crystal, symmetry, case, functional, cell volume per atom [A^3/atom], experiment
Rb4PCl, P-6m2, at 0.5 GPa, revPBE, 39.1, -
Hf3Nb3Al2C4, P3m1, -, DFT-r2SCAN, 14.3, -
In3Ga4As3Sb4, R3m, -, DFT-PBE, 29.9, -
MgZn7O8, C2/m, -, DFT-PBEsol, 9.7, -
GaAlP2, P-4m2, -, PBE+D3(BJ), 20.2, -
YLuO3, P3m1, (0001) in-plane biaxial strain of +2.4%, revTPSS, 13.2, -
Mg4HfSnO8, P2/m, -, MACE-MPA-0+D3(BJ) (machine-learned potential), 11.4, -
InVP2Br2, P-6m2, (0001) in-plane biaxial strain of +1%, PBE+D3(BJ), 23.2, -
PbSnSeTe, R3m, (0001) in-plane biaxial strain of -3.6%, TPSS, 30.0, -
cubic perovskite cesium calcium fluoride, -, -, SCAN, 18.3, -
FePt3, P4/mmm, -, SevenNet-0 (machine-learned potential), 14.6, FePt3 (Pm-3m): volume 14.42 Å³/atom (diffraction)
Sr2ZrTiO6, I4/m, -, BLYP, 13.5, -
ZrRe2Mo, P2/m, pressure: 10 GPa, DFT (LDA), 15.2, -
Ge2Sc2Te5, P-3m1, -, DFT (LDA), 27.1, -
AuInSeTe, R3m, uniaxial [0001] strain of +0.8%, MACE-MPA-0 (machine-learned potential), 33.1, -
Sb4S3Te3, C2/m, -, PET-OMat-S+D3(BJ) (machine-learned potential), 28.3, -
hexagonal zinc selenide, -, (0001) in-plane biaxial strain of +3%, PET-OMAD-S+D3(BJ) (machine-learned potential), 22.6, unstrained ZnSe (P63mc): volume 22.39 Å³/atom (diffraction)
WCo3PtNi3, P-4m2, uniaxial [110] strain of -1%, DFT-r2SCAN, 11.8, -
SnGe, F-43m, -, PET-MAD-S 1.6 (machine-learned potential), 29.1, -
MnFeGe, P63/mmc, -, PET-OMat-S (machine-learned potential), 12.3, -
anti-NiAs-type niobium nitride, -, -, PET-MAD-S 1.6 (machine-learned potential), 10.7, volume 10.55 Å³/atom (diffraction)
h-BN, P63/mmc, at 3 GPa, r²SCAN+rVV10, 8.3, BN (P63/mmc) at ambient pressure: volume 9.04 Å³/atom (diffraction)
AuGaSTe, Fmmm, pressure: 1 GPa, SevenNet-l3i5 (machine-learned potential), 21.9, -
GeSi7, R3, -, Tersoff (force field), 18.6, -